Calculated properties

When YTiSi (P4/nmm) is calculated with DFT-HSE06 (remark: without LO-TO splitting), the highest-frequency Γ mode without LO–TO splitting is 304 cm⁻¹.
When Zr3Sn (Pmmn) is calculated with AM05 (remark: doubtful: it includes the strain energy of another functional's geometry), the formation energy is -0.39 eV atom⁻¹.
When Cs2KCoH6 (Fm-3m) is calculated with DFT-PBEsol, the volume is 15.6 Å³ per atom.
When tetragonal Ni2HfP2 (#139) is calculated with DFT-HSE06, the lowest optical-branch frequency at the BZ center (negative for an imaginary mode) is 126.3 cm⁻¹.
When monoclinic SnZn2Cs2Te4 (#12) is calculated with DFT (LDA), the harmonic average of the effective mass of holes over crystal directions is 0.685 mₑ.
We ran DFT-PBEsol on monoclinic In2CdGeSbAs3 (#8) and found that its lowest optical-branch frequency at the BZ center (negative for an imaginary mode) is 40.30 cm⁻¹.
We ran r²SCAN+D3(BJ) on trigonal Zn2BeCdS4 (#156) (+2.25% shear strain between [1-100] and [0001]) and found that its computed E_g is 2.33 eV.
When VPd (P4/mmm) is calculated with r²SCAN+SOC, the computed E_g is 0.00 eV.
We ran r²SCAN+rVV10 on trigonal Ti3S2Te4 (#156) (remark: without LO-TO splitting) and found that its highest-frequency Γ mode without LO–TO splitting is 336 cm⁻¹.
When monoclinic BiCsSeS (#8) is calculated with r²SCAN+D4 (remark: doubtful: it includes the strain energy of another functional's geometry), the ΔH_mix relative to CsBiSe2 (R3m) and CsBiS2 (R3m) is 6.129 meV per atom.
When cubic Cd2AuHf (#216) is calculated with DFT-PBEsol, the volume is 18.9 Å³ per atom.
When SnBr2 (C2/m) is calculated with HISS, the computed min. direct gap is 2.996 eV. Experiment gives SnBr2 (Pnma) a band gap of 3.5 eV (single crystal, 300 K, optical absorption).
When tetragonal Cu3YP (#107) is calculated with mBEEF, the volume is 15.2 Å³ per atom.
We ran DFT-PBEsol on tetragonal Co2BaSbAs (#107) and found that its DOS near E_F (about ±0.2 eV) is 0.914 states/eV per atom, its arithmetic mean of the Voigt and Reuss shear moduli is 37.36 GPa, its aggregate Young's modulus Y (VRH) is 95.94 GPa, its C11 is 126.2 GPa, its C12 is 39.14 GPa and its C13 is 62.16 GPa.
We ran DFT-PBEsol on hexagonal CoSi2Al6 (#189) (on the lattice of CoGa2Al6) and found that its DOS near E_F (about ±0.2 eV) is 0.353 states/eV per atom.
We ran r²SCAN+rVV10 on trigonal VWSe2Te2 (#156) (remark: without LO-TO splitting) and found that its highest-frequency Γ mode without LO–TO splitting is 334 cm⁻¹.